Calculations on CaRuRh₂Ga₄ (R3̄m) with DFT-r2SCAN yield an average volume per atom of 17 Å^3/atom. With DFT-r2SCAN, we obtain for Ba7Ga4Ge9 (Fmm2) an average volume per atom of 29 Å^3/atom. With DFT-r2SCAN, we obtain for YAu₈Zn₄ (I4/mmm) an average volume per atom of 17 Å^3/atom. Calculations on Rb₂CeNp₂S₆ (C2/m) with r²SCAN+rVV10 yield an average volume per atom of 31 Å^3/atom. Calculations on Hf₄PdN₂ (Cmcm) with DFT-r2SCAN yield an average volume per atom of 15 Å^3/atom. Calculations on Ba₂Ag₅Zn₃ (P4̄m2) with DFT-r2SCAN yield an average volume per atom of 24 Å^3/atom. With DFT-r2SCAN, we obtain for DyAuGe (P63mc) an average volume per atom of 21 Å^3/atom. Experiment gives DyAuGe (P63mc) a volume of 20.46 Å³/atom (diffraction). With DFT-r2SCAN, we obtain for RhPd₂AuIn₄ (R3̄m) an average volume per atom of 18 Å^3/atom. Calculations on Cu₂HgF₄ (C2/c) with DFT-r2SCAN yield an average volume per atom of 15 Å^3/atom. Calculations on Sr₃Au (P4/mmm) with DFT-r2SCAN yield an average volume per atom of 40 Å^3/atom. With DFT-r2SCAN, we obtain for RbSmP₄O₁₂ (C2/c) an average volume per atom of 14 Å^3/atom. In experiments on it, the volume is 13.73 Å³/atom (diffraction). Calculations on In₂Sn (R3̄m) with DFT-r2SCAN yield an average volume per atom of 27 Å^3/atom. With r²SCAN+rVV10, we obtain for MgPtF6 (C2/m) an average volume per atom of 12 Å^3/atom. Calculations on LiB2N2H11 (P21/c) with r²SCAN+rVV10 yield an average volume per atom of 8 Å^3/atom. Calculations on Ag₄Au₅Ga (P1̄) with DFT-r2SCAN yield an average volume per atom of 17 Å^3/atom. Calculations on K₂PdBrF₃ (Amm2) with DFT-r2SCAN yield an average volume per atom of 20 Å^3/atom. With DFT-r2SCAN, we obtain for Ba₃MgGe₂ (Ibam) an average volume per atom of 35 Å^3/atom. Calculations on KGdHgTe₃ (Cmcm) with r²SCAN+rVV10 yield an average volume per atom of 34 Å^3/atom. With r²SCAN+U, we obtain for Ca9Y3Co4O24 (P1) an average volume per atom of 12 Å^3/atom. Calculations on Li2FeSiO4 (Pnma) with r²SCAN+U yield an average volume per atom of 10 Å^3/atom. Experiment gives Li2FeSiO4 (Pmn21) a volume of 10.44 Å³/atom (diffraction). With DFT-r2SCAN, we obtain for TiMoGe₄ (C2/m) an average volume per atom of 15 Å^3/atom. With DFT-r2SCAN, we obtain for CaY2Ni4Al2 (C2/m) an average volume per atom of 18 Å^3/atom. Calculations on Hf4Ru3Zn (Pmmm) with DFT-r2SCAN yield an average volume per atom of 17 Å^3/atom. With DFT-r2SCAN, we obtain for Sr₂GaNbO₆ (Fm3̄m) an average volume per atom of 12 Å^3/atom.